First-principles data

Crystal, Space group, Case, Theory, Remark, Result, experimental value
4H hexagonal silver, -, "(0001) surface, 16.9-Å-thick slab", DFT (PBE), -, work function Φ 4.40 eV, Ag (Fm-3m): work function 4.26 eV (pure bulk)
cubic FeAl (iron monoaluminide), Pm-3m, "(110) surface, 8.3-Å-thick slab", MEAM (force field), -, surface energy per unit area 1.67 J m-2, -
Li7TaO6, R3, "Ni substituting for Li (site 3 of 3), 14.3% Ni", DFT (PBEsol), -, cell spin magnetic moment 1 Bohr magnetons; maximum site-projected spin moment 0.958 Bohr magnetons, -
tetragonal Ti2CTe2, I4/mmm, "sheet, 2L", r2SCAN+rVV10, -, N(E) within ~0.2 eV of EF 0.771 states/eV per atom, -
monoclinic ordered Hf0.5Ti0.5O2, C2/m, -, SevenNet-l3i5 (machine-learned potential), -, heat of formation -3.29 eV/atom, "HfTiO4 (orthorhombic alpha-PbO2 type, disordered, Pbcn): formation enthalpy -2034 kJ/mol, or -3.513 eV/atom (powder, 298 K, oxide-melt solution calorimetry with tabulated oxide enthalpies)"
monoclinic ordered SnS1.25Se0.5Te0.25, Cm, "neutral v_S center (site 4 of 4), 24-atom host supercell, chemical potentials taken from the elemental phases", DFT (PBE), -, energy of formation 1.01 eV, -
tetragonal SrHfO3, I4/mcm, "(100) surface, 8.6 Å film", DFT (PBEsol), -, ionisation energy 5.98 eV, -
TiSiN2O, Cc, -, BLYP+U, -, calculated largest gap near EF 2.729 eV; calculated occupied-unoccupied gap 2.729 eV, -
FeCo, -, "(110) film, approximately 8 Å thick, with Al on the outermost Co sites", DFT (PBE), -, work function Φ 4.43 eV, -
monoclinic TiSn3S7Se, Cm, -, PET-OMat-S+D3(BJ) (machine-learned potential), -, bulk modulus B 38 GPa, -
Mg2ZnO3, I4/mmm, "(001) surface, 12.7 Å film", DFT-LDA, -, ionisation energy 4.66 eV, -
sphalerite (zinc sulfide), -, "neutral v_Zn center, calculated in a cell of 32 atoms", DFT (PBE), "doubtful: the moment doesn't fit the electron count, so bands are partly filled on this k-mesh", cell spin magnetic moment 0.889 Bohr magnetons; maximum site-projected spin moment 0.091 Bohr magnetons, -
CrTe (chromium monotelluride), -, "(10-10) film, with a thickness of about 10 Å", DFT (PBEsol), -, a 4.057 Å; b-axis lattice constant 6.040 Å; mean nearest-neighbor separation 2.772 Å; z_max − z_min of the atomic positions 9.410 Å, -
monoclinic PtNi3Ge2Si2, Pm, "neutral Si_Ni center (site 1 of 3), 32-atom host supercell, chemical potentials taken from the elemental phases", r2SCAN meta-GGA, doubtful: it includes the strain energy of another functional's geometry, energy of formation 2.60 eV, -
rutile germanium dioxide, -, "In_Ge center, 1/8 substitution", DFT (PBEsol), -, a 4.503 Å; cell parameter along the c axis 2.935 Å; mean distance between the dopant and its 6 nearest neighbours 2.082 Å; per-atom volume change ΔV/V0 5.261 %, -
trigonal Al2Cu, P-3m1, "neutral v_Cu center, copper-rich, 27 atoms/cell", PET-OMAD-S (machine-learned potential), -, energy of formation 0.68 eV, -